C6H4S4 (P21/c): calculated and measured properties

Volume
- measured: 13.96 Å³/atom (150 K, diffraction)
- calculated, PET-MAD-S 1.6+D3(BJ) (machine-learned potential): 13.24 Å³/atom
- calculated, rVV10: 13.57 Å³/atom
- calculated, r²SCAN+D3(BJ)-ATM: 13.73 Å³/atom
- calculated, HSE06+D3: 14.27 Å³/atom
- calculated, HSE06+D3(BJ): 13.45 Å³/atom
- calculated, r²SCAN+D3(BJ): 13.55 Å³/atom
- calculated, r²SCAN+rVV10: 13.47 Å³/atom